Al1 Si1 Y1 (P-62m) was studied in optB88-vdW, where its theoretical Eg equals 0.00 eV.

Within HSE, Nb4 Rh1 (I4/m) is found to have a theoretical Eg of 0.00 eV.

As measured, La1 Ni1 Si1 (I41md) has a band gap of 0 eV (a metal, no gap). La1 Ni1 Si1 (Fdd2) was studied in HSE, where its theoretical Eg equals 0.00 eV.

Within PBEsol+DMFT, Ge1 Ru5 (P2/m) is found to have a theoretical Eg of 0.00 eV.

Al1 Bi1 Ga1 P1 (Pmm2) was studied in r²SCAN+SOC, where its theoretical Eg equals 0.00 eV.

Fr2Ga2As2O (C2/m) was studied in r²SCANh, where its theoretical Eg equals 1.69 eV.

Within GGA-PBEsol, Al2 As3 Ga1 In1 Sb1 (Cm) is found to have a theoretical Eg of 0.24 eV.

ScWO4 (Cmmm) (on the lattice of DyWO4) was studied in PBEsol+SOC, where its theoretical Eg equals 0.00 eV.

Li3 Nb1 Se3 Te1 (R3m) was studied in HISS, where its theoretical Eg equals 3.08 eV.

beta-yttrium disilicate (C2/m) was studied in HSE, where its theoretical Eg equals 6.61 eV.

Co4 Si4 Ta1 Zr1 (Cmmm) was studied in r²SCAN+SOC, where its theoretical Eg equals 0.00 eV.

Within HSE, Ba1 I1 Lu1 O6 (P312) (+3% equibiaxial strain in (0001), other strain components zero) is found to have a theoretical Eg of 3.94 eV.

Within HSEsol, P4 Sn3 (P-43m) is found to have a theoretical Eg of 1.44 eV.

Within DFT-LDA, Co2 F2 O1 Se2 Sr2 (I4/mmm) (pressure: 12 GPa) is found to have a theoretical Eg of 0.00 eV.

Within HSE, gallium monoxide (Immm) ((001) in-plane biaxial strain of +3%) is found to have a theoretical Eg of 2.67 eV.

K1 S2 Sc1 (R-3m) was studied in r²SCAN, where its theoretical Eg equals 2.15 eV.